First-principles data

r2SCAN+rVV10, corrected for spin-orbit coupling predicts that BiKSe2 in R-3m, no. 166 has a formation energy of -0.9 eV per atom. BLYP gives CdCsTe3Tm in Cmcm, no. 63 a volume per atom of 42 Å^3/atom. As measured, it has a volume of 36.54 Å³/atom (293 K, diffraction).